According to r²SCANh, Mg14FeSnSi8O32 (P-1) has a calculated E_g^SOC of 2.92 eV, a crystallographic density D_x of 3.51 g/cm3 and a formation energy with respect to competing phases of 55 meV atom⁻¹. According to a search for surface states (r²SCAN), CuMg2InSe4 (Cm) (remark: may differ on a face or cut of like energy) has a calculated extension of empty surface states into the gap from the conduction band edge of 0.00 eV, a calculated extent of occupied surface states into the band gap of 0.00 eV and a calculated combined extension of occupied and unoccupied surface states into the gap of 0.00 eV. According to r²SCAN, CN (R-3m) has a net magnetization of 0.00 μB/atom. At the r²SCAN level, Na4TeO5 (P-1) shows a shear modulus of 45 GPa and a Young's modulus E of 110 GPa. According to HSE06, Ca2ZnGe2O7 (P-421m) has a calculated E_g (direct) of 4.92 eV. At the r²SCAN level, Sc2Hf3N4 (Immm) shows a shear modulus of 139 GPa and a Young's modulus E of 344 GPa. At the r²SCAN level, L1₁-ordered PtCu shows a shear modulus of 82 GPa and a Young's modulus E of 219 GPa. At the r²SCAN level, NaAsS2 (P21/c) shows a calculated band gap of 1.48 eV. Experimentally, it has a band gap of 2.23 eV. According to r²SCAN, Zn35VO36 (P3m1) has a calculated band gap of 0.00 eV. At the r²SCAN+rVV10 level, BaCdAsF (P4/nmm) shows a crystallographic density D_x of 6.21 g/cm3, a formation energy with respect to competing phases of -31 meV atom⁻¹ and an atomization energy per atom of 3.99 eV/atom. At the r²SCAN level, CeB2C (0001) (R-3m) shows a surface energy per unit area of 1.68 J/m2. At the the study of doping limits (r²SCAN+rVV10, against HSE06's band edges) level, Bi3SbTe6 (R3m) shows a p-type Fermi-level pinning energy above the valence-band maximum of -0.18 eV and an n-type dopability limit below the conduction-band minimum (CBM) of 0.06 eV. At the r²SCAN+rVV10 level, Li2CdSnTe4 (I-4) shows an E_form of -0.64 eV/atom. At the HSE06 level, CaZn2F6 (Pnma) shows a calculated band gap of 6.94 eV. At the r²SCAN level, Bi3SbS6 (P21/m) shows an E_form of -0.37 eV/atom. At the GW (G₀W₀@r²SCAN) level, wurtz-kesterite Li2ZnSnS4 (start: r²SCAN) shows a calculated band gap of 3.97 eV. As measured, Li2ZnSnS4 (Pc) has a band gap of 2.87 eV (powder, diffuse reflectance). According to r²SCAN, CaB4S7 (1 0 0) (Pmn21) has a surface energy per unit area of 0.54 J/m2. According to r²SCAN+rVV10, FeSb3C8N8H20F24 (P1) (remark: the magnetic order is undecided) has a net magnetization of 0.05 μB/atom. According to HSE06, Hg8Cd3TiTe12 (P1) has a calculated band gap of 0.39 eV. At the HSE06 level, Ti3Sn2O10 (Cmm2) shows an E_form of -2.55 eV/atom. At the r²SCAN level, interstitial manganese (Mn_{i}) in MgMo2O7 (magnesium dimolybdate) (P21/c) (remark: may include the filling of a band, with the framework broken) shows an E_b of one added Mn atom of -0.20 eV. According to r²SCAN+U, ZnFeGe2O6 (C2/c) has a calculated E_g (direct) of 0.91 eV. According to r²SCAN, BaMg2Sb2 (10-12) (P-3m1) has a surface energy per unit area of 0.57 J/m2. According to r²SCAN, Ca2Au3 (0 1 0) (Immm) has a vacuum work function of 3.83 eV. According to r²SCAN, HfZrSeS5 (Pm) has an E_form of -1.37 eV/atom. At the r²SCAN level, MnPd3Ge2 (Pnma) shows an incompressibility of 141 GPa. According to GGA-PBEsol, Al2Ge2O7 (C2/c) has a crystallographic density D_x of 4.07 g/cm3 and a formation energy with respect to competing phases of 48 meV atom⁻¹. According to r²SCAN+rVV10, CdAlCl4 (P-1) has an E_form of -1.58 eV/atom. At the the study of a defect (r²SCAN+rVV10, against HSE06's band edges) level, interstitial Pd in Si2Se (Cmcm) shows a ΔH_f of the defect at E_F = E_VBM + E_g/2 in its most favorable growth limit of 1.52 eV and a formation energy of the interstitial with the Fermi level at midgap, referenced to the pure element of 0.48 eV. According to r²SCAN, Sc4GeS3 (I4/mmm) has a net magnetization of 0.00 μB/atom. According to PBE0, SrMgHf7O16 (P1) (remark: without LO-TO splitting) has an ω_max(Γ) of 817 1/cm. At the r²SCAN level, RbNaSmTaO5 (P4/nmm) shows a Gibbs free energy of OH adsorption of 0.93 eV, an O₂ evolution overvoltage of 1.25 V, a ΔG_O* − ΔG_OH* of 2.48 eV and an absolute deviation of the OH* → O* reaction free energy from 1.6 eV of 0.88 eV.